{"formula": "Ge5SSeTe3", "sg": "Cm, #8", "case": "(010)-oriented surface, 6.2 Å thin film", "xc": "PBE0@PBE", "conduction band minimum below the vacuum level [eV]": 3.82}
{"formula": "GeSiSn", "sg": "P3m1, #156", "case": "(11-20)-oriented surface, H-terminated 8.3 Å slab", "xc": "DFT (r2SCAN)", "conduction band minimum below the vacuum level [eV]": 3.40}
{"formula": "4H-tin disulfide", "case": "nanosheet, number of layers: 2", "xc": "PBE+D3(BJ)", "conduction band minimum below the vacuum level [eV]": 5.26, "expt.": "SnS2 (P-3m1): electron affinity 4.16 eV (single crystal, 300 K, slight surface contamination, possible band bending, XPS and IPES)"}
{"formula": "Na2S", "sg": "Fm-3m", "case": "(110) surface, 20.3 Å film", "xc": "HSE06@PBE", "conduction band minimum below the vacuum level [eV]": 2.00}
{"formula": "Cd2I3Cl", "case": "sheet", "xc": "PBE0@PBE", "conduction band minimum below the vacuum level [eV]": 3.43}
{"formula": "AlAsGa2P2", "sg": "P3m1, #156", "case": "(11-20)-oriented surface, 5.9 Å thin film", "xc": "r²SCAN+D3(BJ)-ATM", "conduction band minimum below the vacuum level [eV]": 4.94}
{"formula": "AuHO2", "sg": "Pmn21, #31", "case": "nanosheet, number of layers: 3", "xc": "rVV10", "remark": "doubtful", "conduction band minimum below the vacuum level [eV]": 5.57}
{"formula": "C2SiTi", "sg": "P63mc, #186", "case": "(11-20)-oriented surface, 7.9 Å thin film", "xc": "DFT (PBE)", "conduction band minimum below the vacuum level [eV]": 3.24}
{"formula": "Al2As3Ga", "sg": "I-4m2, #119", "case": "(100)-oriented surface, 8.1 Å thin film", "xc": "revPBE", "conduction band minimum below the vacuum level [eV]": 3.84}
{"formula": "ordered AlTe0.5Se0.5", "sg": "R3m, #160", "case": "nanosheet, number of layers: 2", "xc": "r²SCAN+rVV10", "remark": "doubtful", "conduction band minimum below the vacuum level [eV]": 3.74}
{"formula": "cinnabar mercury telluride", "sg": "P3121, #152", "case": "(10-10)-oriented surface, 6.8 Å thin film", "xc": "DFT (PBE)", "conduction band minimum below the vacuum level [eV]": 4.20, "expt.": "HgTe (F-43m): electron affinity 5.5 eV"}
{"formula": "MnSeO3", "sg": "Pnma", "case": "(100) surface, 9.0 Å film", "xc": "DFT (PBEsol)", "remark": "not the ground state", "conduction band minimum below the vacuum level [eV]": 4.46}
{"formula": "ordered In0.5Ga0.5P", "sg": "Pmn21, #31", "case": "(100)-oriented surface, 4.0 Å thin film", "xc": "DFT (LDA)", "conduction band minimum below the vacuum level [eV]": 3.97}
{"formula": "cubic cadmium fluoride", "case": "(111)-oriented surface, 9.5 Å thin film", "xc": "DFT (r2SCAN)", "conduction band minimum below the vacuum level [eV]": 4.62, "expt.": "CdF2 (fluorite, Fm-3m): electron affinity 4 eV (single crystal, photoemission yield)"}
{"formula": "CdZn2Te3", "sg": "P3m1", "case": "(11-20) surface, 4.3 Å film", "xc": "PBE+D3", "conduction band minimum below the vacuum level [eV]": 2.97}
{"formula": "AgFSSr", "sg": "P4/nmm, #129", "case": "(100)-oriented surface, 6.1 Å thin film", "xc": "rev-vdW-DF2", "conduction band minimum below the vacuum level [eV]": 3.31}
{"formula": "AgPS3", "sg": "C2/m, #12", "case": "(010)-oriented surface, 6.7 Å thin film", "xc": "LAK", "conduction band minimum below the vacuum level [eV]": 3.73}
{"formula": "WS2 (tungsten disulfide)", "sg": "P63/mmc, #194", "case": "nanosheet, 1 ML", "xc": "rev-vdW-DF2", "conduction band minimum below the vacuum level [eV]": 3.99, "expt.": "WS2 (R3m): electron affinity 3.62 eV (film, 1 layer, inverse photoemission with UPS)"}
{"formula": "Al2Ga2InSb5", "sg": "R3m, #160", "case": "(11-20)-oriented surface, 8.8 Å thin film", "xc": "PBE+D3(BJ)", "conduction band minimum below the vacuum level [eV]": 3.98}
{"formula": "Sn2STe", "sg": "Cm", "case": "(010) surface, 6.4 Å film", "xc": "DFT (r2SCAN)", "conduction band minimum below the vacuum level [eV]": 4.10}
{"formula": "AlAs2In2Sb", "sg": "P3m1, #156", "case": "(11-20)-oriented surface, 4.3 Å thin film", "xc": "hybrid DFT (HSE06)", "conduction band minimum below the vacuum level [eV]": 3.39}
{"formula": "BiSbTe3", "sg": "P2/m, #10", "case": "nanosheet, 1 ML", "xc": "PBE+D3", "conduction band minimum below the vacuum level [eV]": 3.68}
{"formula": "BiSeCl (bismuth selenochloride)", "sg": "Pnma, #62", "case": "(010)-oriented surface, 4.2 Å thin film", "xc": "DFT (LDA)", "conduction band minimum below the vacuum level [eV]": 3.86}
{"formula": "wurtzite AlSb", "sg": "P63mc", "case": "(10-10) surface, 7.5 Å film", "xc": "SCAN", "conduction band minimum below the vacuum level [eV]": 3.83, "expt.": "AlSb (zincblende, F-43m): electron affinity 3.65 eV"}